DFT results

Q: What does PBE0-D3(BJ)//ωB97X-D3(BJ) give for the gas-phase dissociation AlHEt → AlEt + H (remark: not checked against measurements)?
A: The BDE(0 K) is 2.05 eV.

Q: What does r²SCAN ΔSCF on r²SCAN+rVV10 geometries give for a Si atom (bonded to N and 3 C) of intact adsorbed SiMe3(NMe2) on TiSi$_2$(001) (Strukturbericht C54, clean surface) (adsorbed at a surface density of 0.64 × 10¹⁴ per cm²) (remark: not checked against measurements; the thin slab distorts; the surface is metastable, as it has a lower form; a bond of the surface opens)?
A: The initial-state part of the Si 2p3/2 shift (relative to Si bonded to N and 3 C in gaseous SiMe3(NMe2), after adding the adsorbate-free surface's work function) is 1.26 eV.

Task: estimate the r²SCAN+rVV10 result for a loss peak (mostly the Si-H stretch of SiH bonded to three Si) in the infrared difference spectrum (after less before, reacting groups only, field normal to the surface, 20 cm-1 line width) of the step SbH3(g) → SbH2* + H* (at two bonded surface atoms (bare Si and bare Si)) on H-terminated Si(110) (apart from the reaction site) (1.3 nm² per periodic cell) (remark: the product may have lower forms).
Answer: harmonic vibrational wavenumber ν̃ 2161 cm^-1

Task: estimate the r²SCAN result for Pb impurity at the Σ5 (310)[001] symmetric tilt grain boundary in face-centered cubic Cu (A = 0.81 nm² per solute) (remark: not checked against measurements).
Answer: ΔE$_{seg}$,FS from substitutional bulk Cu, solute in as-cleaved position, negative if bound -2.40 eV

Q: What does ωB97M-V/SMD//B3LYP-D4 give for the first transition state in the aqueous cleavage of the Si-N bond of Si(NH2)2F-NHSiH3 (a cluster model of silicon nitride) by water (helped by H2PO4⁻) (3 further explicit waters, etchant at 1 mol/L, associative path; at this point: Si-O forms)?
A: The Wiberg bond index of the Si–N bond to the leaving group is 0.79, the intrinsic atomic orbital (IAO) charge on the Si center is 1.86 e, the intrinsic atomic orbital (IAO) charge of the departing nitrogen is -1.20 e and the WBI(Si–O, forming) is 0.10.

Task: estimate the ωB97X-D3(BJ) result for gaseous ZrCp(NH2)3⁻ (doublet, anion of: triamido(cyclopentadienyl)zirconium) (remark: more diffuse functions might bind the anion more; the ion is at best metastable).
Answer: min. Hirshfeld spin pop., single NH2 ligand 0.01 and maximum Hirshfeld spin population (α − β) of one NH₂ fragment 0.06

Q: What does rev-vdW-DF2 give for atomic F on the Rh(111) surface (1.8 F atoms/nm², most stable site) (remark: this method missed its lab check on pure metals)?
A: The adsorption energy (F taken from gaseous HF minus ½ H2, negative if exothermic) is 0.03 eV.

Task: estimate the PBEsol on r²SCAN geometries result for Al migration by the interstitial mechanism in Mo2C [Pbcn] (axes a < c < b) (remark: not checked against measurements).
Answer: migration energy along [001] 1.02 eV, barrier to long-range 3D migration 1.83 eV and formation energy of the highest transition state for Al migration, referenced to bulk Al 5.56 eV

Q: What does HISS + one-dimensional multiphonon theory with HSE06 coupling give for a Be–vacancy defect pair ($\mathrm{Be_{Al}}$–$\mathrm{Va_{Al}}$) in AlN (aluminum nitride) (net magnetization 1 μB (q = +1), 0 μB (q = 0), metastable geometry for q = +1) (remark: the same atoms are lower as another defect; may be a broken-symmetry spin state; the spin is unsure; near or past the s-wave limit, so it only shows fast capture; such values missed their lab check badly, and real capture can be far faster)?
A: The direct nonradiative multiphonon hole capture cross section at T = 300 K, initial charge state 0 is 4e-14 cm².

Q: What does r²SCAN give for an O atom (bonded to 2 In and 2 Zn; 3.17 Å from the defect) at an O vacancy (charge 0; the missing O was bonded to 1 In, 1 Ga and 1 Zn; nearest metals Ga at 1.4 Å, In at 1.8 Å, Zn at 2.4 Å, Zn at 3.2 Å and Zn at 3.3 Å) in amorphous mixed oxide of indium, gallium and zinc in the atomic proportions 1:1:2 (remark: not checked against measurements; a learned potential made the glass; with the core hole its sign may differ)?
A: The initial-state contribution to the O 1s binding energy shift from the average over O atoms in the defect-free film is -0.05 eV and the O 1s binding energy shift in the initial-state approximation, relative to the same atom without the defect is 0.05 eV.

Q: What does PBEsol + Boltzmann transport with electron-phonon scattering give for InNbS$_2$ [P-6m2, no. 187] (remark: the same calculation in r2SCAN missed its lab check on Hall coefficients for a constant mean free path)?
A: The low-field ordinary Hall constant at 295 K for a field applied along the a direction (positive if hole-like) is 11.3 ×10⁻¹⁰ m³/C, the ordinary Hall resistivity per unit field ρ$_H$/B at 295 K for weak B along c (negative for electron-like conduction) is 9.26 ×10⁻¹⁰ m³/C, the direction-averaged ordinary low-field Hall coefficient R$_H$ at 295 K (negative for electrons) is 10.6 ×10⁻¹⁰ m³/C and the lattice-scattering-limited Hall mobility at 295 K based on averages over directions is 20 cm2/V·s.

Q: What does scalar-relativistic MP2 give for an isolated pair of neutral W and Tl atoms (lowest electronic state found, spin-unrestricted) (remark: unlike r2SCAN's)?
A: The net number of unpaired electrons at 1.8 Å is 1.

Task: estimate the RPBE-D3//r²SCAN+rVV10 result for CH2 adsorbed on fluorinated α-Al2O3(0001), with 15.3 bridging F per nm² (coverage 0.73 per nm², intact) (remark: not checked against measurements; at best metastable, as a reacted form is lower in r2SCAN+rVV10; a bond of the surface opens).
Answer: adsorption energy, defined as E(adsorbate/surface) − E(surface) − E(free adsorbate) -0.16 eV

Task: estimate the DFT-LDA result for rs-Al$_{0.67}$Sc$_{0.33}$N doped with 12.5 cat.% Mg and compensated by V_N on 4.17% of the N sites (zero pressure, one Al$_{26}$Sc$_{16}$Mg$_6$N$_{46}$ SQS) (remark: the same calculation in r2SCAN+rVV10 missed its lab check).
Answer: energy relative to the wurtzite phase -71.5 meV per formula unit

Q: What does ωB97X-D3(BJ) give for gaseous GaFCl2 (name: dichlorofluorogallium)?
A: The zero-point energy E$_{ZP}$ is 0.129 eV.

Q: What does HSE06-D3(BJ) give for the band of the scissor of NH2 bonded to Si (6 modes per cell) on β-Si3N4(10-10) with 4.5 NH2 and 4.5 NH per nm² (1.3 nm² cell) (remark: not checked against measurements)?
A: The I$_{IR}$ per cell (E ⊥ surface) is 130 km/mol.

Task: estimate the GGA-PBEsol result for the band of the O-H stretch of OH bonded to three Y (6 modes per cell) on hydroxyl-terminated bixbyite Y$_2$O$_3$(111) with 3.1 bridging OH groups per square nanometer (1.9 nm² per periodic cell) (remark: such values missed their lab check in r2SCAN+rVV10).
Answer: intensity-weighted mean harmonic frequency 3721 cm^-1

Task: estimate the PBEsol on HSE06 geometries result for a vacancy–H defect pair ($\mathrm{Va_{N}}$–$\mathrm{H_{i}}$) in Si$_2$N$_2$O (disilicon dinitride oxide) [Cmc2$_1$, no. 36] (charge +1, spin 1/2, about C1 symmetry, nucleus: Si with 1 H at 1.55 Å, 1 O at 1.59 Å and 2 N at 1.69 to 1.71 Å, 3.52 Å from the atom with the most spin, mean of 2 alike) (remark: this charge is never the stable one).
Answer: spin density integrated over the atom's Voronoi cell 0.110 electrons

Task: estimate the ωB97M-V//ωB97X-D3(BJ) result for the gas-phase electron-impact dissociative ionization InH(OH)$_2$ + e⁻ → H⁺ + In(OH)$_2$ + 2e⁻ (remark: not checked against measurements).
Answer: thermochemical threshold E$_{th}$(0 K) 16.38 eV

Q: What does RPBE//r²SCAN+rVV10 give for the reaction H* + H* → H2(g) (recombinative desorption) at the two atoms of one dimer (Si-H and Si-H) on otherwise clean Si(001)-2×1, with one P atom in the nearest like top site that isn't bonded to the site (2.36 nm² cell) (remark: r2SCAN+rVV10 missed its lab check on barriers)?
A: The reaction barrier is 2.43 eV and the activation energy of the reverse reaction starting from the adsorbed products is 0.68 eV.

Task: estimate the ωB97M-V//ωB97X-D3(BJ) result for gaseous ZrCl3(OSiH3) (name: trichloro(siloxo)zirconium).
Answer: Cl(3p) character of the hole left by vertical ionisation 37 %, O(2p) character of the hole left by vertical ionisation 32 %, H(1s) character of the hole left by vertical ionisation 22 %, Si(3p) character of the hole left by vertical ionisation 6 % and rms radius of the hole orbital for vertical ionization 2.6 Å

Q: What does RPBE give for Mo (molybdenum) [Im-3m, no. 229]?
A: The cell volume per atom is 16.0 Å³/atom.
In experiments on it, the volume is 15.58 Å³/atom (diffraction).

Task: estimate the HSE result for C on O's site next to a vacancy of O in wurtzite ZnO [P63mc] (in the lowest form on its migration path) (remark: a rival form or path lies close; not checked against measurements).
Answer: relaxation volume in charge state 0 6.8 Å³

Task: estimate the HSE06 ΔSCF result for a Zr atom (bonded to 7 O at 2.03 to 2.36 Å; 3.0 Å into the amorphous Hf0.5Zr0.5O2 from the SiO2/Hf0.5Zr0.5O2 interface nearest the channel's lower face) in a stack of film of Hf$_{0.5}$Zr$_{0.5}$O$_2$ on SiO$_2$-covered Si(001) (remark: atoms' shifts narrowly missed their lab check; one small model of the interface; a final state kept from drawing electrons into an empty level).
Answer: zirconium 3d binding energy minus its average over the interior of the amorphous Hf$_{0.5}$Zr$_{0.5}$O$_2$ layer 0.28 eV